We ran r²SCAN+D3(BJ) on a free-standing 2D crystal of PbZnSeTe (space group P3m1) (2 layers) (remark: doubtful) and found that its electron affinity is 4.60 eV.
When TiNbMo (space group P3m1) is calculated with r²SCAN, the density of states within about 0.2 eV of the Fermi level is 1.106 states/eV per atom and the mean Fermi velocity is 3.398 10⁵ m/s.
When a sheet of UB2O6 (space group C2/c) (1 layer) is calculated with HSE12s, the electron affinity is 4.02 eV.
When Zr2VSe6 (space group R-3) is calculated with HSE06+D3(BJ), the largest spin moment on one atom is 1.190 μB.
We ran MACE-MPA-0 (machine-learned potential) on the Va_Y[0] defect in YTiAu6 (space group Pmm2) (32-atom cell, from the pure elements) and found that its formation energy is 3.57 eV.
When the (100) surface of Mo2Rh2Pt5 (space group C2/m) (16.5 Å film) is calculated with HSE06, the density of states within about 0.2 eV of the Fermi level is 0.612 states/eV per atom.
When the Zn_Ag defect in La4Au3Ag (space group Pm) (1 in 4) is calculated with vdW-DF-cx, the density of states within about 0.4 eV of the Fermi level is 0.930 states/eV per atom.
When La3RuTe (space group C2/m) is calculated with HSE06 (remark: doubtful: it includes the strain energy of another functional's geometry), the formation energy is -0.87 eV per atom.
We ran GGA-PBEsol on CdZn2S2Te (space group P3m1) (remark: doubtful: the gap is so narrow that the bands may be inverted) and found that its mean electron effective mass is 0.09 electron masses.
We ran PET-MAD-S 1.6 (machine-learned potential) on Sr4PbTe5 (space group I4/mmm) and found that its volume is 36.9 Å³ per atom.
When the Ta_Ag defect in chalcopyrite silver aluminum selenide (1 in 10) is calculated with HSE06, the computed widest gap near the Fermi level is 1.583 eV, the computed gap between filled and empty levels is 0.155 eV, the net spin moment of the cell is 4 μB and the largest spin moment on one atom is 2.005 μB. In the lab, undoped AgAlSe2 (I-42d) shows a band gap of 2.5 eV.
We ran GGA-PBEsol on Ca substituting for Ti in LiNbO3-type ZnTiO3 (space group R3c) (1 in 8) and found that its substitution energy is 5.44 eV.
When Cu2SiS3 (010) (space group Fdd2) (11.0 Å film) is calculated with r²SCAN+D3(BJ)-ATM, the ionization potential is 5.36 eV.
We ran r²SCAN on La2Au3GaAl4 (space group P-4m2) and found that its bulk modulus is 98 GPa.
When Zr2Mo6S15Cl (space group P1) is calculated with PBEsol+DMFT, the largest lasting moment of a d shell in the paramagnet is 0.197 μB and the largest instantaneous moment of a d shell is 1.748 μB.
When the (110) surface of BaSr2CrF8 (space group P-1) (10.6 Å film) is calculated with HSE06, the electron affinity is 1.41 eV.
We ran mBJ on Rh substituting for Sn in L12 Pd3Sn (space group Pm-3m) (1 in 8) (remark: doubtful) and found that its net spin moment of the cell is 0.926 μB and its largest spin moment on one atom is 0.774 μB.
When the Pb_Ga defect in VNiGa (space group P-6m2) (1 in 12) is calculated with r²SCAN, the density of states within about 0.4 eV of the Fermi level is 0.971 states/eV per atom.
When the Va_Zr[0] defect (site 5 of 5) in Zr4CN3 (space group P-1) (32-atom cell, from the pure elements) is calculated with BEEF-vdW (remark: doubtful: it includes the strain energy of another functional's geometry), the formation energy is 2.90 eV.
When the Co_Ni defect in ScNi4Ga (space group F-43m) (1 in 16) is calculated with WC, the density of states within about 0.4 eV of the Fermi level is 0.809 states/eV per atom.
We ran GGA-PBEsol on IrRh2In3 (space group Cmmm) and found that its formation energy is -0.31 eV per atom.
We ran GGA-PBEsol on VAu3 (0001) (space group P6_3/mmc) (6.9 Å film) (remark: not the ground state) and found that its net magnetic moment is 0.76 μB per atom.
When ordered Mg0.25Zn0.75S0.25Te0.75 (space group Pm) is calculated with GGA-PBEsol, the hole mass (harmonic mean over directions) is 0.234 m_e, the shear modulus (Hill average) is 20.97 GPa, the Young's modulus (Hill average) is 55.13 GPa, the Poisson's ratio (Hill average) is 0.315, the longitudinal speed of sound in a polycrystal is 3.964 km/s and the transverse speed of sound in a polycrystal is 2.061 km/s.
We ran GGA-PBEsol on CeRuAsO (100) (space group P4/nmm) (4.1 Å film) and found that its work function is 4.30 eV.
We ran revTPSS on the Ar_i[0] defect in gallium antimonide-I (32-atom cell, Sb-rich) (remark: doubtful: it includes the strain energy of another functional's geometry) and found that its formation energy is 3.04 eV.
When a free-standing 2D crystal of HgTeCl (space group P-1) (3 layers) is calculated with r²SCAN+D3(BJ), the mean distance to the nearest neighbour is 2.622 Å, the height between the outermost atoms is 14.78 Å and the mean spacing of the layers is 5.761 Å.
We ran BLYP on the H_i[0] defect in Hf10PtSb5 (space group C2) (32-atom cell, from the pure elements) (remark: doubtful: it includes the strain energy of another functional's geometry) and found that its formation energy is -0.57 eV.
We ran r²SCAN+D3(BJ)-ATM on the Zn_In defect (site 2 of 2) in BaIrIn2 (space group R3m) (1 in 16) and found that its density of states within about 0.4 eV of the Fermi level is 0.531 states/eV per atom.
We ran SCAN+rVV10 on the (001) surface of ZnAs2 (space group P21/c) (11.7 Å film) and found that its ionization potential is 5.21 eV.
We ran GGA-PBEsol on a (010) film of Au3In5Sn (about 14 Å thick ({110} on the underlying cubic axes), with Al for the outermost In) and found that its density of states within about 0.2 eV of the Fermi level is 0.402 states/eV per atom.
When Zr4AlAs (101) (space group P4/mcc) (4.2 Å film) is calculated with r²SCAN, the work function is 3.73 eV.
We ran PET-MAD-S 1.6 (machine-learned potential) on Sc3As2S (space group Immm) (remark: without LO-TO splitting) and found that its highest zone-center phonon frequency is 265 cm⁻¹.